Computed values

Task: estimate the PET-OMat-S (machine-learned potential) result for Si4Ge3C in P-43m.
Answer: shear sound speed (polycrystalline) 3.621 km/s and Debye temperature from elastic constants 453.8 K

Q: What does r2SCAN give for TaNb in Pm-3m?
A: The shear sound speed (polycrystalline) is 2.033 km/s and the Debye temperature from elastic constants is 259.7 K.
Measurements on TaNb (alloy, Im-3m) find a Debye temperature of 239 K (calorimetric, T³ term of normal-state heat capacity).